DFT results

According to GGA-PBE, monoclinic ordered Ge0.5Si0.5O2 (C2, #5) has a calculated minimum direct band gap of 4.573 eV.

At the PW91 level, Si3Ge3N8 (Pm) shows a calculated minimum direct band gap of 3.120 eV.

When PbTe (Fm-3m) is measured, the shear modulus is 22.6 GPa, the Young's modulus is 58 GPa, the C11 is 107.2 GPa (single crystal, 298 K, adiabatic), the C12 is 7.7 GPa (single crystal, 298 K, adiabatic) and the C44 is 13.44 GPa (303.2 K, measured by Houston et al.). At the optB88-vdW level, rock-salt PbTe shows a modulus of rigidity (Hill average) of 24.29 GPa, an isotropic Young's modulus in the Voigt–Reuss–Hill (VRH) scheme of 61.02 GPa, an elastic stiffness c11 of 114.5 GPa, an elastic stiffness c12 of 5.20 GPa and an elastic stiffness c44 of 13.12 GPa.

At the GGA-PBEsol level, orthorhombic CrLaKO4 (Cmmm, #65) (spins ferromagnetic) (remark: doubtful: it includes the strain energy of another functional's geometry) shows an E_form of -2.45 eV/atom.

At the r²SCAN level, hexagonal ordered W0.5Mo0.5PCl (P-6m2, #187) (at 1.5 GPa) shows a calculated band-gap energy of 0.00 eV.

At the PW91 level, cubic Si4GeC3 (P-43m, #215) (-2% uniaxial strain along [111]) shows a strain energy of 5.001 meV/atom and an axial stress under uniaxial loading (tensile positive) of -6.186 GPa.

At the PET-OMAD-S (machine-learned potential) level, tetragonal In2NP (P-4m2, #115) shows an elastic stiffness c44 of 40.78 GPa.

At the HSE06@PBE level, hexagonal La2SSe2 (P-6m2, #187) (+2.4% biaxial strain in the (10-10) plane) shows a calculated minimum direct band gap of 2.427 eV.

According to r²SCAN, Mg2CdCaSe4 (Cm) (+1% biaxial strain in the (001) plane) (remark: doubtful) has a hole effective mass (harmonic mean over directions) of 0.910 m_e.

According to GGA-PBEsol, monoclinic ordered Ga1.5Al0.5O3 (Cm, #8) (-1.5% biaxial strain in the (001) plane) has a largest Ga–ligand distance in the first coordination shell of 2.044 Å and a strain along the (001) plane normal of 1.008 %.

At the r²SCAN level, tetragonal HfSi5N8 (I-4, #82) shows a direction-averaged optical dielectric constant of 4.922.

According to rSCAN, NiAg2 (Immm) has a density of states within about 0.2 eV of the Fermi energy of 0.627 states/eV per atom and an average vF of 4.531 10⁵ m/s.